At the r2SCAN meta-GGA level, a (101) slab of TlBa4InTa2O12 (space group I4_1/a) (remark: may be polar) shows a surface energy of 1.2 J/m².
According to r2SCAN meta-GGA, SrIr4Al2Si2 (strontium iridium aluminum silicide) (space group I4/mmm) has a volume of 16 Å³ per atom.
At the HSE06 hybrid DFT level, InSb2Se (space group P-1) shows a calculated band gap of 0.9 eV.
Experimentally, HfTe3O8 (Ia-3) has a volume of 14.99 Å³/atom (diffraction). According to HSE06 hybrid DFT, HfTe3O8 (space group Ia-3) has a volume of 16 Å³ per atom.